Computed values

1. ScVSi₂S₂ (P4mm, No. 99), aluminum on the silicon site (Al_Si), site fraction 1/8: DFT-PBEsol density of states within about 0.4 eV of the Fermi energy 0.452 states/eV per atom
2. GaAl2P3 (Imm2), (010) surface, 11.6 Å film: WC valence band maximum below the vacuum level 5.56 eV
3. NbW₃Se₈ (Pmm2, No. 25): GFN1-xTB (tight binding) density of states within about 0.4 eV of the Fermi energy 0.356 states/eV per atom
4. MoRu (112̄0) surface (P6̄m2, No. 187), 6.9 Å thick film: DFT-PBE density of states within about 0.2 eV of the Fermi energy 1.261 states/eV per atom
5. ordered Mg₀.₂Cd₀.₈Se (R3m, No. 160): DFT-PBE (remark: without LO-TO splitting) highest Γ-point phonon frequency 287 1/cm
6. Au₃AgIn (112̄0) surface (P3m1, No. 156), 4.6 Å thick film: DFT-PBE ⟨d_NN⟩ 2.799 angstrom, film thickness (nucleus to nucleus) 2.788 angstrom, closest atom–atom distance 2.779 angstrom
7. W₃S₄Se₂ (Cm, No. 8), 2D sheet, 1L: optB88-vdW cleavage energy E_cl 0.46 J/m^2
8. TiNbB₄ (P6/mmm, No. 191), neutral carbon interstitial (Cᵢ), 24-atom supercell, elemental reference states: DFT-r2SCAN ΔE_f 6.07 eV
9. ZnCdAl4Se8 (C2): DFT-r2SCAN average volume per atom 25.1 Å³/atom
10. GaScO₃ (R3̄, No. 148): MACE-MPA-0+D3(BJ) (machine-learned potential) heat of formation -2.89 eV per atom
11. TiSi2-type TiGe₂: MACE-MPA-0 (machine-learned potential) heat of formation -0.43 eV per atom
12. thortveitite-type Lu₂Si₂O₇ (1 1 0) surface, 15.9 Å thick film: HSE06@PBE valence band maximum below the vacuum level 8.04 eV
13. Hf2N2O (I4/mmm), (101) surface, 7.4 Å film: PW91 valence band maximum below the vacuum level 5.05 eV
14. FeTeS (Pmn21): DFT-r2SCAN CBM effective mass 0.44 m_e
15. LaAuO₂ (112̄0) surface (R3̄m, No. 166), 7.8 Å thick film: DFT-PBE valence band maximum below the vacuum level 4.32 eV
16. Li3TlTe3 (Pm-3m): DFT-PBE heat of formation -0.50 eV per atom
17. Nb₃VN₄ (P6̄m2, No. 187): DFT-PBE cell length a 2.917 angstrom, cell length c 11.29 angstrom, calculated density 7.698 g/cc, ⟨d_NN⟩ 2.185 angstrom, closest atom–atom distance 2.128 angstrom
18. 1T-PtSe2 (P-3m1), sheet, 2 layers: r²SCAN+D3(BJ) cleavage energy E_cl 0.45 J/m^2
19. CeHfN₂ (P4/mmm, No. 123): DFT-PBEsol heat of formation -1.65 eV per atom
20. cubic ScN (0 0 1) surface, 6.8 Å thick film: PET-OMAD-S (machine-learned potential) surface energy γ 1.37 J/m^2
21. HfSeS (P3m1), sheet, 4 layers: HSE06@PBE theoretical minimum direct energy gap 2.448 eV
22. Mo₄S₃Se₃Te₂ (Pm, No. 6), neutral selenium vacancy (V_Se) (site 2 of 3), 24-atom supercell, elemental reference states: DFT (LDA) (remark: doubtful: it includes the strain energy of another functional's geometry) ΔE_f 3.26 eV
23. B2 AgSc (Pm-3m), (110) surface, 7.2 Å film: WC theoretical VBM–CBM gap 0.00 eV
24. InSn (1 0 0) surface (C2/m, No. 12), 10.8 Å thick film: revPBE density of states within about 0.2 eV of the Fermi energy 0.488 states/eV per atom
25. KNaTe (F4̄3m, No. 216): DFT-PBE orientationally averaged electronic relative permittivity ε_r,∞ 3.915, direction-averaged n(0) 1.979, optical birefringence (extraordinary minus ordinary) 0.000
26. ordered Mg₀.₅Zn₀.₅O (Pmc2₁, No. 26), gallium on the zinc site (Ga_Zn), dopant: Ga, 12.5%: DFT-PBEsol theoretical largest gap near E_F 1.873 eV, theoretical HOMO-LUMO gap 0.000 eV [experimental value: Mg0.5Zn0.5O (alloy, P63mc): band gap 4.5 eV (film)]
27. Ti₃AlN₄ (P4̄3m, No. 215), neutral aluminum vacancy (V_Al), 32-atom supercell, elemental reference states: PET-OMAD-S (machine-learned potential) ΔE_f 2.60 eV
28. SnSi₅C₆ (P3m1, No. 156), gallium on the tin site (Ga_Sn), site fraction 1/4: DFT-r2SCAN (remark: doubtful: it includes the strain energy of another functional's geometry) energy of substitution -1.53 eV
29. InGa₂Al₃As₆ (Pm, No. 6), neutral arsenic vacancy (V_As) (site 5 of 6), 24-atom supercell, elemental reference states: DFT (LDA) (remark: doubtful: it includes the strain energy of another functional's geometry) ΔE_f 2.68 eV
30. In₂BAs₃ (Imm2, No. 44): PW91 theoretical VBM–CBM gap 0.00 eV
31. CoFe (Cmmm, No. 65): DFT-r2SCAN density of states within about 0.2 eV of the Fermi energy 0.484 states/eV per atom, ⟨v_F⟩ 5.631 10⁵ m/s, spin polarisation near the Fermi level -48.41 %, maximum local spin moment 2.888 μB [experimental value: CoFe (Pm-3m): ordered moment 2.8 μB (for Fe, ordered alloy, approximate, neutron diffraction and magnetization)]
32. VCoSi (0 1 0) surface (Pnma, No. 62), 7.0 Å thick film: DFT-r2SCAN surface energy γ 3.25 J/m^2